We ran r²SCAN on Ti2Zn3Al3 (space group Pmmm, no. 47) and found that its density of states within about 0.2 eV of the Fermi level is 0.350 states/eV per atom.
When SrZnSi2O6 (space group R-3, no. 148) is calculated with GGA-PBEsol, the elastic constant C33 is 224.4 GPa, the elastic constant C44 is 29.19 GPa, the Poisson's ratio (Hill average) is 0.286, the longitudinal speed of sound in a polycrystal is 7.212 km/s, the transverse speed of sound in a polycrystal is 3.951 km/s and the elastic Debye temperature is 571.9 K.
We ran PET-OMat-S (machine-learned potential) on CaRhFeGe2 (space group I-4m2, no. 119) (remark: without LO-TO splitting) and found that its top optical phonon is 284 cm-1.
We ran r²SCAN on antimony telluride (space group R-3c, no. 167) and found that its volume is 36.3 Å³/atom. Measurements on Sb2Te3 (R-3m) find a volume of 31.97 Å³/atom (302 K, diffraction).
We ran GGA-PBEsol on barium metaniobate (space group Pmma, no. 51) (+1.6% biaxial strain parallel to (010), zero out-of-plane strain) (remark: doubtful) and found that its hole mass (harmonic mean over directions) is 2.108 m_e.
We ran HSE12 on TaAuGa2 (space group P4/mmm) and found that its volume is 16.1 Å³/atom.
When TlNa2AgO2 (space group I4/mmm, no. 139) is calculated with MACE-MPA-0 (machine-learned potential), the lowest optical phonon at the zone centre (negative if imaginary) is -53.16 cm⁻¹.
When Pb4GeSe3Te2 (space group R-3m, no. 166) is calculated with PET-OMat-S (machine-learned potential), the volume is 30.5 Å³/atom.